Calculated properties

At the MACE-MPA-0+D3(BJ) (machine-learned potential) level, W4SSe7 in P3m1 shows a volume per atom of 20.3 A^3/atom.
At the PET-MAD-S 1.6 (machine-learned potential) level, lithium metatitanate (Li2TiO3) in No. 71 shows a volume per atom of 8.5 A^3/atom. In experiments on Li2TiO3 (C2/c), the volume is 8.86 Å³/atom (diffraction).
At the PBE+D3(BJ) level, AlB3N4 in No. 44 shows a volume per atom of 10.3 A^3/atom.
At the DFT-LDA level, PtInGa in No. 216 shows a volume per atom of 19.2 A^3/atom.
According to EAM (force field), Mo2Co in No. 140 has a volume per atom of 14.3 A^3/atom.
At the SevenNet-l3i5 (machine-learned potential) level, NaHNb2O6 in No. 146 shows a volume per atom of 12.4 A^3/atom.
According to PBE+D3(BJ), ordered InSe0.5S0.5 in No. 187 (-1% [11-20] uniaxial strain) has a volume per atom of 27.8 A^3/atom.
According to DFT (PBE), TiNiAl2 in No. 139 (+3% [001] uniaxial strain) has a volume per atom of 14.2 A^3/atom.
According to r2SCAN meta-GGA, L12 ScGa3 in Pm-3m has a volume per atom of 17.0 A^3/atom. In the lab, it shows a volume of 17.17 Å³/atom (diffraction).
At the CHGNet 0.3.0 (machine-learned potential) level, Pb2HfNbO6 in No. 123 shows a volume per atom of 14.1 A^3/atom.
At the DFT (PBEsol) level, lithium hafnate (Li2HfO3) in No. 12 shows a volume per atom of 10.0 A^3/atom.
According to DFT (PBE), MnCoPt3Pd3 in No. 115 (-2.4% [001] uniaxial strain) has a volume per atom of 14.8 A^3/atom.